{"formula": "AuGaBr4", "sg": "#12", "xc": "LDA", "remark": "without LO-TO splitting", "ω_max(Γ) [cm-1]": 283}
{"formula": "Sc2Se2Te", "case": "nanosheet", "xc": "CHGNet 0.3.0 (machine-learned potential)", "remark": "without LO-TO splitting", "ω_max(Γ) [cm-1]": 223}
{"formula": "Ba3In2O5Cl2", "sg": "#139", "xc": "r²SCAN", "mean atomic volume [Å³ per atom]": 19, "measured": "volume 18.64 Å³/atom (diffraction)"}
{"formula": "MnP-type NiSi", "sg": "#62", "case": "-2.4% equibiaxial strain in (010)", "xc": "LDA", "mean atomic volume [Å³ per atom]": 11, "measured": "unstrained NiSi (Pnma): volume 12.15 Å³/atom (diffraction)"}
{"formula": "Al3B3N4As2", "sg": "#8", "xc": "PET-OMAD-S (machine-learned potential)", "lowest zone-center optical phonon frequency (negative if imaginary) [cm-1]": -74.89}
{"formula": "YScAlN3", "sg": "Imm2", "xc": "PBEsol", "cell length a [angstrom]": 3.142, "b [angstrom]": 4.630, "c-axis lattice parameter [angstrom]": 9.441, "mass density [g/cc]": 4.906, "avg. NN distance r_NN [angstrom]": 2.153, "shortest Sc–neighbor distance in the first coordination shell [angstrom]": 2.146}
{"formula": "MoBr6", "sg": "#229", "xc": "rev-vdW-DF2", "electron band mass [m0]": 1.40}
{"formula": "Al4TeSe2S", "sg": "#156", "xc": "MACE-MPA-0+D3(BJ) (machine-learned potential)", "remark": "without LO-TO splitting", "ω_max(Γ) [cm-1]": 417}